Calculations on MgV2O6 in C2/m (-1.6% biaxial strain in the (010) plane) with r²SCAN (remark: without LO-TO splitting) yield a highest optical phonon frequency at Γ of 1019 1/cm. Experimentally, unstrained MgV2O6 (C2/m) has a highest zone-centre phonon of 925 cm⁻¹ (powder, Raman).
With PBEsol, we obtain for MnNa₃H₆ in R3̄, no. 148 (-2.4% biaxial strain in the (11-20) plane) (remark: without LO-TO splitting) a highest optical phonon frequency at Γ of 1831 1/cm.
With SevenNet-l3i5 (machine-learned potential), we obtain for Heusler SnPd₂Hf (+0.8% biaxial strain in the (001) plane) (remark: without LO-TO splitting) a highest optical phonon frequency at Γ of 149 1/cm.
Calculations on InSr₃O in Pm3̄m, no. 221 with SevenNet-0 (machine-learned potential) (remark: without LO-TO splitting) yield a highest optical phonon frequency at Γ of 251 1/cm.
Calculations on thallium(I) orthovanadate (Tl₃VO₄) in Imm2, no. 44 (+1.5% uniaxial strain along [100], other dimensions held) with PBEsol (remark: without LO-TO splitting) yield a highest optical phonon frequency at Γ of 817 1/cm.
Calculations on ZnBe₄Se₅ in R3m, no. 160 with r²SCAN (remark: without LO-TO splitting) yield a highest optical phonon frequency at Γ of 565 1/cm.
Calculations on InZn₂NO₂ in Cmc2₁, no. 36 with r²SCAN (remark: without LO-TO splitting) yield a highest optical phonon frequency at Γ of 598 1/cm.
With r²SCAN, we obtain for Be₄S₃O in P4̄3m, no. 215 (remark: without LO-TO splitting) a highest optical phonon frequency at Γ of 713 1/cm.